Simulation summary

We ran DFT (r2SCAN) on Si-site Cd in magnesium orthosilicate (Fd3̄m, No. 227) (12.5% Cd doping) and found that its lattice parameter a is 8.158 Å, its mean distance between the dopant and its 4 nearest neighbours is 2.078 Å and its volume change per atom is 3.639 %.

Experimentally, TiCo3 (Pm-3m) has a = 3.614 Å (diffraction). When gamma′-TiCo₃ is calculated with DFT (r2SCAN) (remark: doubtful), the lattice parameter a is 3.586 Å.

We ran DFT (r2SCAN) on Fe-site Pt (12-fold site) in ε-Fe₅Al₈ (1/10 substitution) and found that its lattice parameter a is 8.829 Å, its mean distance between the dopant and its 12 nearest neighbours is 2.676 Å and its volume change per atom is 1.827 %.

We ran DFT (r2SCAN) on Sn substituting for In (next to 3 As and 1 Sb) in In8As7Sb (I-42m) (1 in 16) and found that its lattice parameter a is 6.194 Å, its c lattice constant is 24.66 Å, its mean distance between the dopant and its 4 nearest neighbours is 2.725 Å and its volume change per atom is 0.933 %.

When Pt₈In (I4/mmm, No. 139) is calculated with DFT (r2SCAN), the lattice parameter a is 8.428 Å, the c lattice constant is 3.970 Å, the density is 19.73 g/cm3, the average nearest-neighbor distance ⟨d_NN⟩ is 2.804 Å and the minimum nearest-neighbour distance is 2.802 Å.

We ran DFT (r2SCAN) on ordered ZnS₀.₇₅Se₀.₂₅ (P6₃mc, No. 186) and found that its lattice parameter a is 3.857 Å and its c lattice constant is 25.25 Å.

We ran DFT (r2SCAN) on Zr8C4N3O (R-3m) and found that its lattice parameter a is 6.572 Å and its c lattice constant is 16.16 Å.

We ran hybrid DFT (HSE06) on beta-cobalt pyroarsenate (C2/m, No. 12) and found that its lattice parameter a is 6.549 Å, its unit-cell edge length b is 8.674 Å, its c lattice constant is 4.764 Å, its density is 4.772 g/cm3, its average nearest-neighbor distance ⟨d_NN⟩ is 1.754 Å and its interaxial angle β in the conventional cell is 102.5 degrees.

We ran r2SCAN+rVV10 on S-site Se (site 1 of 3) in ordered GeSb₂S₁.₅Te₂.₅ (Cm, No. 8) (1/9 substitution) and found that its lattice parameter a is 7.135 Å, its unit-cell edge length b is 4.121 Å, its c lattice constant is 26.92 Å, its mean distance between the dopant and its 6 nearest neighbours is 2.979 Å and its volume change per atom is 0.582 %.

When O-site P in LiNbO3-type zinc metatitanate (1/24 substitution) is calculated with hybrid DFT (HSE06), the lattice parameter a is 5.140 Å, the c lattice constant is 13.95 Å, the mean distance between the dopant and its 4 nearest neighbours is 2.356 Å and the volume change per atom is 4.666 %.

When Ga substituting for Ir in Cr3Ir (Pm-3n) (1 in 8) is calculated with DFT (r2SCAN), the lattice parameter a is 4.606 Å, the mean distance between the dopant and its 12 nearest neighbours is 2.555 Å and the volume change per atom is -0.348 %.

We ran hybrid DFT (HSE06) on O-site N (2-fold site) in CaGa₂As₂O₇ (R32, No. 155) (1/21 substitution) and found that its lattice parameter a is 5.178 Å, its c lattice constant is 23.88 Å, its mean distance between the dopant and its 2 nearest neighbours is 1.845 Å and its volume change per atom is 0.520 %.

When Mg-site Cd in MgRh₆SiAs₃ (P6̄m2, No. 187) (16.7% Cd doping) is calculated with DFT (r2SCAN), the lattice parameter a is 7.221 Å, the c lattice constant is 3.619 Å, the mean distance between the dopant and its 12 nearest neighbours is 3.023 Å and the volume change per atom is 0.178 %.

When Ag substituting for Cu in LiCu2Si (Fm-3m) (1 in 16) is calculated with DFT (r2SCAN), the lattice parameter a is 5.739 Å, the mean distance between the dopant and its 8 nearest neighbours is 2.549 Å and the volume change per atom is 1.980 %.

We ran DFT-PBEsol on CrMn₂InN (Cmmm, No. 65) and found that its lattice parameter a is 5.439 Å, its unit-cell edge length b is 5.509 Å and its c lattice constant is 3.874 Å.

When W₃Ag₂ (C2/m, No. 12) is calculated with DFT-PBEsol, the lattice parameter a is 13.76 Å, the unit-cell edge length b is 4.370 Å, the c lattice constant is 2.647 Å, the density is 16.06 g/cm3, the average nearest-neighbor distance ⟨d_NN⟩ is 2.647 Å and the interaxial angle β in the conventional cell is 94.32 degrees.

When Nb substituting for Ge in MnGaGe (P4/nmm) (1 in 8) is calculated with DFT (r2SCAN), the lattice parameter a is 4.087 Å, the c lattice constant is 5.876 Å, the mean distance between the dopant and its 9 nearest neighbours is 2.718 Å and the volume change per atom is 2.614 %.

When Ge-site Si (site 2 of 2) in HfGe₃O₈ (C2/m, No. 12) (1/9 substitution) is calculated with DFT (r2SCAN), the lattice parameter a is 8.907 Å, the unit-cell edge length b is 5.947 Å, the c lattice constant is 4.508 Å, the mean distance between the dopant and its 6 nearest neighbours is 1.815 Å and the volume change per atom is -1.461 %.

We ran DFT (r2SCAN) on YRuSi (P4/nmm, No. 129) and found that its lattice parameter a is 4.207 Å and its c lattice constant is 6.504 Å.

We ran DFT (r2SCAN) on Ag-site Ca in LaAgOSe (P4/nmm, No. 129) (1/8 substitution) and found that its lattice parameter a is 4.155 Å, its c lattice constant is 9.576 Å, its mean distance between the dopant and its 8 nearest neighbours is 2.941 Å and its volume change per atom is 2.979 %.

We ran DFT (r2SCAN) on Cu2HgSiSe2Te2 (C2) and found that its lattice parameter a is 12.72 Å, its unit-cell edge length b is 5.967 Å and its c lattice constant is 5.944 Å.

We ran DFT (r2SCAN) on Pt-site Zr (next to 3 Pt and 3 Te) in mitrofanovite Pt₃Te₄ (R3̄m, No. 166) (1/12 substitution) and found that its lattice parameter a is 4.023 Å, its c lattice constant is 37.46 Å, its mean distance between the dopant and its 6 nearest neighbours is 2.799 Å and its volume change per atom is 2.076 %.

When HfNi₂Si₂ (I4/mmm, No. 139) is calculated with DFT (r2SCAN), the lattice parameter a is 3.723 Å and the c lattice constant is 9.626 Å.

We ran DFT (r2SCAN) on Al substituting for In (site 2 of 3) in Ag2In5 (I4/mmm) (1 in 25) (remark: doubtful: the k-mesh, or the interpolation on it, may be too coarse) and found that its lattice parameter a is 3.175 Å and its c lattice constant is 32.00 Å.

We ran DFT (r2SCAN) on Sc-site La in ScIrCoGa (F4̄3m, No. 216) (1/8 substitution) and found that its lattice parameter a is 6.151 Å, its mean distance between the dopant and its 8 nearest neighbours is 2.769 Å and its volume change per atom is 3.060 %.

When ordered Sn₀.₅Ge₀.₂₅Si₀.₂₅ (I2₁2₁2₁, No. 24) is calculated with DFT (r2SCAN), the lattice parameter a is 6.058 Å, the unit-cell edge length b is 6.061 Å and the c lattice constant is 12.09 Å.

When PdAu₂Sn₄ (C2/m, No. 12) is calculated with DFT (r2SCAN), the lattice parameter a is 7.704 Å, the unit-cell edge length b is 4.445 Å, the c lattice constant is 9.768 Å, the density is 10.04 g/cm3, the average nearest-neighbor distance ⟨d_NN⟩ is 2.767 Å and the mean separation ⟨d⟩ between palladium and its 8 closest neighbors is 2.799 Å.

We ran rVV10 on GeNO₂ (Pm, No. 6) and found that its lattice parameter a is 4.976 Å, its unit-cell edge length b is 3.018 Å and its c lattice constant is 8.055 Å.

We ran hybrid DFT (HSE06) on Ca2PbBr6 (P-31m) and found that its lattice parameter a is 7.397 Å, its c lattice constant is 6.585 Å, its density is 4.081 g/cm3, its average nearest-neighbor distance ⟨d_NN⟩ is 2.923 Å and its minimum nearest-neighbour distance is 2.905 Å.

We ran DFT (r2SCAN) on Pd-site Zn (site 2 of 5) in Pd₁₂AuBi₃ (P4/mmm, No. 123) (1/24 substitution) and found that its lattice parameter a is 4.115 Å, its c lattice constant is 15.91 Å, its mean distance between the dopant and its 12 nearest neighbours is 2.849 Å and its volume change per atom is 0.218 %.

When Rh substituting for Cd in Cu2CdSiS4 (Pmn21) (1 in 4) is calculated with DFT (r2SCAN), the lattice parameter a is 7.668 Å, the unit-cell edge length b is 6.329 Å, the c lattice constant is 6.182 Å, the mean distance between the dopant and its 4 nearest neighbours is 2.377 Å and the volume change per atom is -1.886 %.

When Zr-site W in Zr₂InN (P6₃/mmc, No. 194) (6.25% W doping) is calculated with DFT (r2SCAN), the lattice parameter a is 3.266 Å, the c lattice constant is 14.90 Å, the mean distance between the dopant and its 3 nearest neighbours is 2.217 Å and the volume change per atom is -1.562 %.